First-principles data

* CoPtSn8 in C222: DFT (r2SCAN) mean atomic volume 22.9 Å3/atom
* Ti₄MoSi₃ in Cmmm, under 6 GPa: PET-OMAD-S (machine-learned potential) mean atomic volume 14.0 Å3/atom
* MoN in Pnma: DFT (r2SCAN) mean atomic volume 10.1 Å3/atom [measured: MoN (P63mc): volume = 10.01 Å³/atom (diffraction)]
* C₆H₆N₄O₂ in P1̄, +1% biaxial strain parallel to (100): rVV10 mean atomic volume 9.2 Å3/atom [measured: unstrained C6H6N4O2 (P-1): volume = 9.31 Å³/atom (153 K, diffraction)]
* NbAs₂ in C2/m, -2% biaxial strain parallel to (100): SevenNet-l3i5+D3(BJ) (machine-learned potential) mean atomic volume 17.4 Å3/atom [measured: unstrained NbAs2 (C2/m): volume = 18.01 Å³/atom (295 K, diffraction)]
* Y₅Rh₂O₁₂ in C2/m, under 16 GPa: DFT (r2SCAN) mean atomic volume 12.0 Å3/atom
* Al₇P₄As₃ in R3m: DFT (r2SCAN) mean atomic volume 21.5 Å3/atom
* Ti₂Se in P6₃/mmc: HSEsol mean atomic volume 16.7 Å3/atom [measured: Ti2Se (Pnnm): volume = 16.46 Å³/atom (diffraction)]
* BaCrFeP2O8 in R3: CHGNet 0.3.0 (machine-learned potential) mean atomic volume 13.1 Å3/atom
* TaMoRuNi5 in Pmm2: DFT (r2SCAN) mean atomic volume 12.3 Å3/atom
* CdZr₃C₂ in P6₃/mmc: DFT (PBEsol) mean atomic volume 16.1 Å3/atom
* TaRh₂ in Cmmm, +1.5% biaxial strain parallel to (100): DFT (PBEsol) mean atomic volume 15.0 Å3/atom